DFT results

| Compound | Space group | System | Theory | Remark | Result | observed |
|---|---|---|---|---|---|---|
| α-hafnium | - | +1.5% (10-10) biaxial strain, out-of-plane dimension fixed | GGA-PBEsol | without LO-TO splitting | highest zone-center phonon frequency 88 cm-1 | - |
| ordered SnZr<sub>0.5</sub>Ti<sub>0.5</sub>O<sub>3</sub> | Pmm2 | - | MACE-MPA-0+D3(BJ) (machine-learned potential) | - | volume 14 Å³/atom | - |
| SnGe3 | P63mc | +0.5% biaxial strain in the (0001) plane | GFN1-xTB (tight binding) | - | volume 26 Å³/atom | - |
| Li<sub>3</sub>Pt | Fm-3m | - | rSCAN | doubtful: it includes the strain energy of another functional's geometry | formation energy -0.4 eV/atom | - |
| AlSi<sub>2</sub>TaO<sub>8</sub> | I-4m2 | in the unit cell of ScSi<sub>2</sub>TaO<sub>8</sub> | revTPSS | - | hole mass (harmonic mean over directions) 2.250 m_e | - |
| KZn2Al2 | I4/mmm, No. 139 | - | PET-OMat-S (machine-learned potential) | doubtful: it relaxed to a cell whose proportions differ from the given one's by over 8% | bulk modulus 35 GPa | - |
| ScBN<sub>2</sub> | Pna2<sub>1</sub> | - | PET-OMAD-S (machine-learned potential) | - | bulk modulus 200 GPa | - |
| Mn<sub>2</sub>PtCo | C2/m | under 7.5 GPa pressure | LDA | - | density of states within about 0.2 eV of the Fermi level 1.385 states/eV per atom; mean Fermi velocity 2.725 10⁵ m/s | - |
| ordered CdSe<sub>0.25</sub>Te<sub>0.75</sub> | P3m1 | - | GGA-PBE | - | lattice constant a 4.606 Å; lattice constant c 15.07 Å; density 5.465 g/cm³; mean distance to the nearest neighbour 2.796 Å | - |
| SnSiGeAs4 | P2 | - | SevenNet-l3i5+D3(BJ) (machine-learned potential) | - | volume 24 Å³/atom | - |
| BiNbTe4 | P2_1/m, No. 11 | - | PBE+D3(BJ) | - | volume 28 Å³/atom | - |
| NaLaZr2O6 | I-42m | +3% biaxial strain in the (001) plane, other dimensions held | SevenNet-0 (machine-learned potential) | - | energy relative to the unstrained cell 23.17 meV/atom; mean in-plane stress, positive in tension 8.331 GPa | - |
| L10 titanium aluminide | - | - | PET-OMat-S (machine-learned potential) | - | volume 16 Å³/atom | - |
| B<sub>6</sub>PN<sub>5</sub> | P31m | - | GGA-PBEsol | - | lattice constant a 4.614 Å; lattice constant c 4.411 Å; density 3.388 g/cm³; mean distance to the nearest neighbour 1.611 Å | - |
| InAlCO | P6<sub>3</sub>mc | - | HSE | - | calculated band gap 1.3 eV | - |
| GaAlP2 | R3m | - | PW91 | - | volume 21 Å³/atom | - |
| ordered W<sub>0.5</sub>Mo<sub>0.5</sub>Se<sub>2</sub> | - | 2D slab, ε<sub>biax</sub> = +3% in plane | GGA-PBE | - | ionization energy 5.3 eV | - |
| AuCdGe<sub>8</sub> | Cmmm | - | PET-OMAD-S (machine-learned potential) | - | volume 20 Å³/atom | - |
| HgBr2 | - | sheet | r²SCAN | - | electron affinity 4.8 eV | - |
| ordered In<sub>0.6</sub>Ga<sub>0.2</sub>Al<sub>0.2</sub>P | Imm2 | sheared by +5.4% between the [100] and [010] axes | AM05 | - | calculated band gap 1.1 eV | - |
| NaCuSe | P4/nmm | - | GGA-PBE | - | lattice constant a 4.106 Å; lattice constant c 6.898 Å; density 4.727 g/cm³; mean distance to the nearest neighbour 2.712 Å; shortest distance from Se to its first shell of neighbours 2.564 Å; longest distance from Se to its first shell of neighbours 2.564 Å | a = 4.1, c = 6.82 Å (diffraction) |
| Pb<sub>2</sub>HfSnO<sub>6</sub> | P4mm | - | MACE-MPA-0 (machine-learned potential) | - | volume 14 Å³/atom | - |
| ordered Ba<sub>0.5</sub>Ca<sub>0.5</sub>CdO<sub>2</sub> | P4/mmm | - | MACE-MPA-0 (machine-learned potential) | without LO-TO splitting | highest zone-center phonon frequency 510 cm-1 | - |
| potassium cobalt fluoride | P4/mmm | - | GGA-PBEsol | - | volume 13 Å³/atom | KCoF3 (Pm-3m): volume 13.49 Å³/atom (diffraction) |
| PtOTe | P3m1 | - | LDA | - | density of states within about 0.2 eV of the Fermi level 0.105 states/eV per atom | - |
| ordered Hf<sub>0.25</sub>Ti<sub>0.75</sub>N | Pm-3m | - | GFN1-xTB (tight binding) | - | bulk modulus 221 GPa | - |
| ZnSiO3 | C2/m | - | rigid-ion Morse (force field) | - | volume 10 Å³/atom | ZnSiO3 (C2/c): volume 11.05 Å³/atom (diffraction) |
| Ba<sub>2</sub>Fe<sub>2</sub>OS<sub>2</sub>F<sub>2</sub> | I4/mmm | uniaxially strained by -1.2% along [001] | GGA-PBEsol | - | lattice constant a 4.056 Å; lattice constant c 18.87 Å; density 5.397 g/cm³; mean distance to the nearest neighbour 2.401 Å; shortest distance from S to its first shell of neighbours 2.573 Å; longest distance from S to its first shell of neighbours 2.573 Å | unstrained Ba2Fe2OS2F2 (I4/mmm): a = 4.124, c = 19.088 Å (diffraction) |
| MnCu2V2O8 | P-1 | - | PBE+U | - | net magnetic moment 0.0 μB/atom | - |
| titanium dioxide | P4<sub>2</sub>/nmc | - | GGA-PBEsol | - | volume 10 Å³/atom | TiO2 (P42/mnm): volume 10.41 Å³/atom (diffraction) |
| ordered ScTe<sub>0.5</sub>Se<sub>0.5</sub> | P3m1 | +1.6% (0001) biaxial strain | r²SCAN+D3(BJ) | doubtful: the average over energy may be far from the value at the Fermi level itself, and can even change the other way | density of states within about 0.4 eV of the Fermi level 0.559 states/eV per atom | - |
| rhombohedral Bi | R-3m | - | GGA-PBE | - | density 9.427 g/cm³; mean distance to the nearest neighbour 3.108 Å; lattice constant a 4.586 Å; lattice constant c 12.13 Å; shortest distance from Bi to another atom 3.108 Å | density 9747 kg/m³, a = 4.547, c = 11.861 Å (hexagonal axes, polycrystal, phase in warm-pressed Si-Pb-Bi compact, X-ray diffraction) |